Simulation summary

Task: estimate the r2SCAN+rVV10 result for BaCuTe2 (space group P21/c).
Answer: mean atomic volume 29.4 Å³/atom

Q: What does r2SCAN give for Ni3Ir2 (space group I4/mmm)?
A: The mean atomic volume is 12.1 Å³/atom.

Task: estimate the r2SCAN result for MgScAlO4 (space group P21/m).
Answer: mean atomic volume 10.8 Å³/atom

Task: estimate the r2SCAN+U result for Cr2V4O13 (space group P21/c).
Answer: mean atomic volume 14.4 Å³/atom
Experimentally, it has a volume of 14.33 Å³/atom (298 K, diffraction).

Task: estimate the r2SCAN result for MnFe5Co6 (space group Immm).
Answer: mean atomic volume 11.5 Å³/atom

Q: What does r2SCAN give for LiHf2Al5 (space group Pbam)?
A: The mean atomic volume is 16.7 Å³/atom.

Task: estimate the HSEsol result for MgHg2CdS4 (space group I-42m).
Answer: mean atomic volume 24.2 Å³/atom

Q: What does r2SCAN+rVV10 give for La4Mg3Sn (space group R-3m)?
A: The mean atomic volume is 30.8 Å³/atom.

Q: What does r2SCAN+rVV10 give for CaZn7O8 (space group P3m1)?
A: The mean atomic volume is 12.3 Å³/atom.

Q: What does r2SCAN give for CuNi2O4 (space group C2/m)?
A: The mean atomic volume is 9.7 Å³/atom.

Q: What does r2SCAN give for Heusler Ni2TiGa (space group Fm-3m)?
A: The mean atomic volume is 12.4 Å³/atom.
As measured, Ni2TiGa (Fm-3m) has a volume of 12.71 Å³/atom (diffraction).

Q: What does r2SCAN give for La11Rh4Ga9 (space group Cmmm)?
A: The mean atomic volume is 24.9 Å³/atom.

Task: estimate the r2SCAN+rVV10 result for Bi4MgTe7 (space group P-3m1).
Answer: mean atomic volume 33.6 Å³/atom

Task: estimate the r2SCAN+U result for TlFe(BO3)2 (space group R-3).
Answer: mean atomic volume 10.2 Å³/atom

Q: What does r2SCAN give for K2B4O7 (space group P-1)?
A: The mean atomic volume is 11.9 Å³/atom.
As measured, K2B4O7 (P-1) has a volume of 11.92 Å³/atom (diffraction).

Q: What does r2SCAN give for AuO (space group C2/m)?
A: The mean atomic volume is 16.0 Å³/atom.

Task: estimate the r2SCAN result for AgMg15Hf8O32 (space group Cm).
Answer: mean atomic volume 12.9 Å³/atom

Q: What does r2SCAN give for Ca5RhIn2 (space group I4/mcm)?
A: The mean atomic volume is 29.9 Å³/atom.

Q: What does r2SCAN+U+rVV10 give for HgNi2O4 (space group I41/amd)?
A: The mean atomic volume is 11.1 Å³/atom.

Q: What does PBEsol give for ZrHg3 (space group Pm-3m)?
A: The mean atomic volume is 20.7 Å³/atom.
When ZrHg3 (Pm-3m) is measured, the volume is 20.79 Å³/atom (diffraction).

Q: What does r2SCAN give for MgPd3Ga2 (space group P-3m1)?
A: The mean atomic volume is 14.8 Å³/atom.

Q: What does r2SCAN+rVV10 give for pyrochlore Ho2V2O7?
A: The mean atomic volume is 11.2 Å³/atom.

Q: What does r2SCAN+rVV10 give for BaSnSb2 (space group I4/mcm)?
A: The mean atomic volume is 33.5 Å³/atom.

Task: estimate the r2SCAN+U result for Sc2V3O8 (space group P-1).
Answer: mean atomic volume 10.9 Å³/atom